crystal	symmetry	system	theory	remark	highest Γ-point phonon frequency [cm⁻¹]	experiment
Li2ScTlS2Se2	P1, no. 1	-1.5% uniaxial strain along [010]	PET-MAD-S 1.6 (machine-learned potential)	without LO-TO splitting	368	-
MgIrZn2	I4/mmm, no. 139	-	HSE06	without LO-TO splitting	295	-
ordered MgIn0.5Al1.5O4	R-3m, no. 166	-	PBEsol	without LO-TO splitting	688	-
Be2PN3	Cmc2_1, no. 36	+1.5% uniaxial strain along [001], other dimensions held	r²SCAN	without LO-TO splitting	1016	-
Cu2HgPbS2Te2	Fmm2, no. 42	-	PBEsol	without LO-TO splitting	267	-
K2LiYI6	R3, no. 146	-	PBEsol	without LO-TO splitting	193	-
Sr2SiO4 (strontium orthosilicate)	I4/mmm, no. 139	on the lattice of Ca2SiO4	PBEsol	without LO-TO splitting	741	-
VGe2	I4/mmm	+3.6% shear strain between [001] and [110]	HSE06	without LO-TO splitting	264	-
PdPtSn2S8	P-1, no. 2	+3.6% biaxial strain in the (100) plane, other dimensions held	PET-MAD-S 1.6+D3(BJ) (machine-learned potential)	without LO-TO splitting	326	-
HfNbTa2Ge2	Cmcm, no. 63	-	PBEsol	without LO-TO splitting	271	-
rutile iridium dioxide	-	+2.25% shear strain between [100] and [001]	PBEsol	without LO-TO splitting	751	unstrained IrO2 (rutile, P42/mnm): highest zone-centre phonon = 752 cm⁻¹ (A1g, highest of Raman-active modes only, Raman scattering)
YSi2 (yttrium disilicide)	P6/mmm, no. 191	-	PBEsol	without LO-TO splitting	417	-
Sr2ScTaO6	I4/m, no. 87	-	r²SCAN	without LO-TO splitting	841	-
Lu2ScZrP4	P2/m, no. 10	-	PBEsol	without LO-TO splitting	352	-
Pt2LiB	P-3m1	-	PBEsol	without LO-TO splitting	473	-
Sr3CaF8	I4/mmm	-	HSE06	without LO-TO splitting	362	-
ZnCdI4	P2221	-	PBEsol	without LO-TO splitting	189	-
Pb4SnTe5	R-3m, no. 166	-	PBEsol	without LO-TO splitting	127	-
V4Pt	R-3m	-	PET-MAD-S 1.6 (machine-learned potential)	without LO-TO splitting	304	-
wurtzite zinc(II) selenide	P6_3mc, no. 186	at 1 GPa	PET-OMAD-S (machine-learned potential)	without LO-TO splitting	219	ZnSe (zincblende, F-43m) at ambient pressure: highest zone-centre phonon = 207 cm⁻¹ (Raman scattering)
SrCaPt2Cd	Imm2, no. 44	-	HSE06	without LO-TO splitting	178	-
Ti3GeO8	C2/m, no. 12	-	PBEsol	without LO-TO splitting	793	-
Cs2PtF6 (cesium hexafluoroplatinate(IV))	Fm-3m, no. 225	-	PBEsol	without LO-TO splitting	575	Cs2PtF6 (P-3m1): highest zone-centre phonon = 590.7 cm⁻¹ (low-temperature Raman)
D03 Fe3Ge	-	-	CHGNet 0.3.0 (machine-learned potential)	without LO-TO splitting	123	-